First-principles data

Zn2Ba (space group Imma, No. 74) by r2SCAN → density ρ 5.76 g/cm3, decomposition energy (negative if stable) 21 meV per atom, atomisation energy per atom 1.86 eV atom⁻¹, electronic DOS g(E_F) 0.54 per eV per atom
GaMg2Yb3 (space group P-3m1, No. 164) by r2SCAN → heat of formation -0.26 eV atom⁻¹
AgCeSb2 (space group P4/nmm, No. 129) by PBE → maximum magnetic moment on an individual atom 0.72 Bohr magnetons, net magnetization 0.00 T, magnitude of the spin polarisation of the Fermi-level density of states 0.0 %, min(E_non-FM) − E_FM -3 meV per magnetic atom; vs measured: ordered moment = 0.33 μB (tetragonal ZrCuSi2 type, for Ce, neutron powder diffraction), saturation moment per atom = 0.1 μB (tetragonal ZrCuSi2 type, single crystal, 2 K, SQUID magnetometry)
GdWB3 (space group P21/m) by PBE → bulk modulus B_0 205 GPa